formula, symmetry, case, theory, remark, result, experimental value
CoPt2Cu, I4/mmm, "(100) surface, 3.8 Å film", vdW-DF-C09, -, density of states within about 0.2 eV of the Fermi level 1.285 states/eV per atom; spin polarisation near the Fermi level -62.64 %; largest spin moment on one atom 2.025 μB, -
Ag₃KSe₄Zr, #215, "S replacing Se, 1 in 16", HSE, doubtful: it includes the strain energy of another functional's geometry, substitution energy -0.1 eV, -
K2Na2ThO4, C2/m, "(001) surface, 14.2 Å film", HSE, -, electron affinity 0.8 eV, -
Rh2AgSe4, I41/amd, "neutral Rh interstitial, 28-atom cell", r²SCAN, -, largest shift of a host atom 0.428 Å, -
mcbirneyite (Cu₃O₈V₂), -, "Fe replacing Cu (5-fold site), 1 in 6", PBEsol+U, doubtful, net spin moment of the cell 7 μB; largest spin moment on one atom 4.105 μB, -
AuCuGe₂Sr (100) surface, #119, 4.3 Å film, DFT-LDA, -, work function 3.6 eV, -
Ni₂O₄Si, #227, -, r²SCAN, -, volume 9 Å³ per atom, "volume = 9.30 Å³/atom (293 K, diffraction)"
NaSr4B3N6, Im-3m, -, HSE, -, bulk modulus 77 GPa, -
CuGa₃Sc₂, #156, -, HSE, -, density of states within about 0.2 eV of the Fermi level 0.157 states/eV per atom, -
BTi₂, #12, -, GGA-PBEsol, -, elastic Debye temperature 652.6 K, -
Cu2HgSnSeTe3, Cm, "S substituting for Se, 1 in 4", HSE, -, density of states within about 0.4 eV of the Fermi level 0.037 states/eV per atom, -
In₂S₅Si₂Te, -, 2D form, GW (G0W0 from r2SCAN), -, theoretical band gap 3.3 eV, -
C₃Hf₂Zr₂, #2, "N replacing C (next to 3 Hf and 3 Zr), 1 in 12", r²SCAN, -, lattice constant a 3.307 Å; lattice constant b 5.696 Å; lattice constant c 5.718 Å; mean distance from the doped site to its 6 nearest neighbours 2.304 Å; change in volume per atom -0.611 %, -
AsGa₄PSb₂, #2, -, vdW-DF2, -, density of states within about 0.4 eV of the Fermi level 0.435 states/eV per atom, -
CGa₂Ta₄, -, "thin (100)-oriented layer, about 7 Å thick (on the ordered crystal's own axes), with Zr for the outermost Ta", r²SCAN, -, density of states within about 0.2 eV of the Fermi level 0.631 states/eV per atom, -
Cr₄TaTi, #216, "Sc replacing Ti, 1 in 4", HSE, -, substitution energy 0.8 eV, -
O₈P₂RuSr, #12, "N replacing O (site 1 of 3), 3.12% N", GGA-PBEsol, -, density of states within about 0.4 eV of the Fermi level 0.239 states/eV per atom; spin polarisation near the Fermi level -50.89 %; net spin moment of the cell 6.972 μB; largest spin moment on one atom 1.167 μB, -
Ni₅Pt₄ (100) surface, #139, 3.9 Å film, HSEsol, doubtful: it includes the strain energy of another functional's geometry, surface energy 2.1 J/m², -
Cd₂MgS₆Zn₃ (10-10) surface, #157, 17.6 Å film, HSE, -, theoretical band gap 3.2 eV, -
GaB2As2Sb, Cm, "neutral F interstitial, 30-atom cell, from the pure elements", r²SCAN, -, formation energy -2.2 eV, -
CrPtPd6, P4/mmm, "Ga substituting for Pt, 1 in 4", mBEEF, doubtful, net spin moment of the cell 9.749 μB, -
Ge₂Nb₂Si₄Ta, #1, -, OFR2, -, theoretical band gap 0.0 eV, -
MnTiVW, #216, -, BLYP, -, density of states within about 0.2 eV of the Fermi level 1.130 states/eV per atom; mean Fermi velocity 3.812 10⁵ m/s, -
HfMnO₄ (010) surface, #13, 10.3 Å film, HISS, not the ground state, net magnetic moment 0.5 μB per atom, -